[r2SCAN] MoTi2C2N in P-3m1: calculated electronic band gap = 0.00 eV
[r2SCANh] NaF in P63/mmc: calculated electronic band gap = 8.27 eV; vs expt.: NaF (Fm-3m): band gap 11.5 eV
[HSE06] TiP2O7 in Fdd2: calculated electronic band gap = 5.67 eV
[r2SCAN] AcVO4 in I41/a: calculated electronic band gap = 3.68 eV
[DD-RSH-CAM with spin-orbit coupling] SnF3 in R-3: calculated electronic band gap = 6.51 eV
[HSE06] Cd2In6Sn2AsP9 in C2: calculated electronic band gap = 1.19 eV
[r2SCAN] Y3CCl3 in I4132: calculated electronic band gap = 0.00 eV
[DD-r2SCANH with spin-orbit coupling] IrSiSe in P21/c: calculated electronic band gap = 1.50 eV